First-principles data

We ran r2SCAN, against HSE06's band edges on a Si_{P} center in ZnAlPSe (R3m, #160) and found that its depth of the defect's deepest level from the nearer band edge is 0.94 eV and its EA − EV of the dopant is 0.94 eV.

We ran a fit to the RPA's screening (on r2SCAN's bands) on olivine-type LiScSiO4 and found that its screening parameter is 1.42 Å⁻¹.

We ran r2SCAN, against HSE06's band edges on a S_{i} center in arsenopyrite-type IrN2 and found that its donor ionization energy is 0.56 eV and its depth of the defect's deepest level from the nearer band edge is 0.56 eV.

When α-Y2Si2O7 (P-1, #2) is calculated with an estimate of Ce³⁺'s light (r2SCAN+U ΔSCF and a learned potential's force constants, scaled to measurement), the est. Ce(III) 5d-to-4f transition energy in emission is 3.35 eV.

When cryolite-type Na3CrF6 (ion: F, by: vacancy, directions: 1) is calculated with r2SCAN+U (on a learned potential's structures, which DFT didn't relax again where its forces were small, with any size correction from that potential's own relaxations) (remark: here with no correction for the supercell's size), the migration energy for vacancy-mediated F diffusion along the most favorable pathway is 0.40 eV.

We ran the study of adsorption in HSE06 (starting from r2SCAN+rVV10's structures) on YInTe3 (100) (C2/m, #12) (slab: large) and found that its adsorption energy E_ads of CO calculated with the HSE06 hybrid functional is -0.51 eV.

We ran r²SCAN on ordered Hf0.5Ti0.5Rh (114) (P4/mmm, #123) and found that its work function is 3.69 eV.

We ran r²SCAN on NbMo5 (Cmmm, #65) and found that its bulk modulus B0 is 256 GPa.

We ran r2SCAN+rVV10 on PbMgCdO4 (P4122, #91) and found that its CBM effective mass is 0.23 m0.

We ran a search for surface states (r2SCAN) on Ca3Al2O6 (I4/mmm) (remark: may differ on a face or cut of like energy) and found that its theoretical energy depth to which empty surface states extend into the bandgap is 0.04 eV, its theoretical energy by which filled surface states extend into the bandgap is 0.00 eV and its theoretical total in-gap energy width of surface states is 0.04 eV.

When Sc5Se7 (C2/m, #12) is calculated with r²SCAN, the elongation of the Wulff polyhedron is 1.01, the Wulff shape flatness is 1.322, the largest {hkl} Wulff area fraction is 51 %, the area-averaged γ of the equilibrium crystal shape (ECS) is 0.49 J/m2, the formation energy of a 5 nm nanoparticle is -1.804 eV atom⁻¹ and the Wulff crystal sphericity is 0.85.

When C40 NbSi2 (P6422) is calculated with r²SCAN, the shear modulus G is 152 GPa and the Young modulus is 358 GPa. Experimentally, it has a shear modulus of 153.2 GPa (single crystal, resonant ultrasound spectroscopy) and a Young's modulus of 362 GPa.